Calculated properties

SCAN run on HfN in Fm-3m, #225, with the lattice vectors of HfC finished: calculated band gap = 0.00 eV [experiment: unstrained HfN (Fm-3m): band gap = 0 eV (a metal, no gap)]
DFT-PBE run on CoFe2Mn in R-3m, #166, uniaxial strain ε = +2% along [11-20] (remark: doubtful) finished: lattice constant c = 24.42 Å, density = 8.452 g/cm³, mean distance to the nearest neighbour = 2.490 Å, shortest distance from Co to its first shell of neighbours = 2.490 Å, longest distance from Co to its first shell of neighbours = 2.544 Å, mean transverse strain = -0.519 %
vdW-DF2 run on AlGaIn2N4 in Cm, #8 finished: hole mass (harmonic mean over directions) = 0.300 m_e
DFT-PBE run on proustite (Ag3AsS3), under biaxial strain of -2.4% in the (0001) plane (remark: doubtful) finished: electron effective mass = 0.45 m_e
DFT (LDA) run on SnSiO4 in Cmmm, -1.6% biaxial strain in the (100) plane finished: static dielectric constant = 11.4
DFT (LDA) run on O6PbSrZr2 in P4/mmm, #123 (remark: doubtful) finished: electron effective mass = 0.47 m_e
LAK run on Cl8ScTa in P2, #3 (remark: doubtful) finished: hole mass (harmonic mean over directions) = 2.167 m_e
SCAN run on CuIn2 in I4/mcm, #140, external pressure of 20 GPa finished: density of states within about 0.2 eV of the Fermi level = 0.291 states/eV per atom
DFT-PBE run on GaIn2N4Sc in P3m1, #156, external pressure of 10 GPa (remark: without LO-TO splitting) finished: highest zone-center phonon = 698 cm-1
DFT (r2SCAN) run on Li2Mg in Fd-3m, #227, under biaxial strain of +1% in the (001) plane finished: lowest optical phonon at the zone centre (negative if imaginary) = 46.62 cm⁻¹
r2SCAN+D4 run on GaAlO3 in R3c finished: calculated smallest direct gap = 4.770 eV [experiment: GaAlO3 (alloy, R-3c): band gap = 6.45 eV (film, XPS energy-loss onset)]
DFT-PBE run on GeSiO4 in F-43m finished: volume = 19.6 Å³/atom